## B4Fe4Pr in No. 86
r²SCAN results
modulus of elasticity in shear: 111 GPa
Young's modulus: 269 GPa

## quartz-type BO4P
r²SCAN+rVV10 results
mass density: 3.11 g/cm^3
decomposition energy (negative if stable): 18 meV per atom
cohesive energy: 6.04 eV atom⁻¹
expt.: density 3.05 g/cm³ (high-pressure trigonal, quartz form, experimental density)

## Cu3La3Ni2 in No. 189
r²SCAN results
cell volume per atom: 21.8 A^3/atom

## Fe3Ga2Si4 in Cmcm
r²SCAN results
magnetization M: 0.00 μB/atom

## O4RuTa in No. 109
r²SCAN results
bulk modulus K: 253 GPa

## chalcopyrite MgP2Si
r²SCANh results
magnetization M: 0.00 μB/atom

## As2InK2Li in No. 64
r²SCAN+rVV10 results
cell volume per atom: 26.3 A^3/atom
expt.: volume 26.55 Å³/atom (diffraction)

## H7LaMg2(0 0 1) slab in No. 92
r²SCAN results
surface formation energy: 0.70 J/m^2

## Fe4Mo4Si7 in No. 139
r²SCAN results
modulus of elasticity in shear: 120 GPa
Young's modulus: 303 GPa

## CoMgZn in No. 74
r²SCAN results
mass density: 5.70 g/cm^3
decomposition energy (negative if stable): -2 meV per atom
cohesive energy: 2.72 eV atom⁻¹
N(E_F): 0.36 per eV per atom

## Cl2Na4O in No. 139
r²SCAN results
modulus of elasticity in shear: 19 GPa
Young's modulus: 47 GPa

## HgCrO(PO4) in C2/c
r²SCAN+U results
cell volume per atom: 11.8 A^3/atom

## FeNi8 in No. 162
r²SCAN results
largest local moment: 3.10 μB
μ_0M_s: 1.04 T
abs(P(E_F)): 69 %
energy of the lowest non-ferromagnetic order relative to the ferromagnetic state: 38 meV per magnetic atom

## argyrodite ClLi6O5P
HSE06 results
calculated E_gap: 7.29 eV

## chalcopyrite CdP2Si
the relaxation of a second structure type (r²SCAN+rVV10) results
ΔE_g (DFT) for the transition to the α-NaFeO2-type phase: -1.53 eV
V(α-NaFeO2 type)/V(original phase) − 1: -18.2 %

## CsO2 in No. 12
r²SCAN results
bulk modulus K: 20 GPa

## NiSb2 in Pnnm
r²SCAN results
ΔH_f: -0.19 eV atom⁻¹
expt.: formation enthalpy -74.1 kJ/mol (ε)

## Y3Ru in Pnma
r²SCAN results
cell volume per atom: 26.9 A^3/atom

## defect chalcopyrite Ga2HgTe4
r²SCAN results
cell volume per atom: 32.7 A^3/atom

## ordered AlSb0.25As0.75 in No. 215
r²SCAN+rVV10 results
mass density: 3.89 g/cm^3
decomposition energy (negative if stable): 30 meV per atom
cohesive energy: 3.85 eV atom⁻¹

## ZnBeGe2N4 in Pc, (210) surface
r²SCAN results
surface formation energy: 1.92 J/m^2

## B2CrMn in No. 38, j: 0.38, double counting: fixed, bands: r2scan, kelvin: 600
r²SCAN+DMFT at 600 K with J = 0.38 eV and a fixed double counting results
smaller of the magnetic-ion shares of the valence and conduction band edge states in DMFT, taken as 0 when no gap exists or a wide band sets it: 0.00 %

## CaNi2As2 in I4/mmm
r²SCAN results
magnetization M: 0.00 μB/atom

## NaBaAs3O9·3H2O in No. 2
r²SCAN0 results
calculated E_gap: 6.99 eV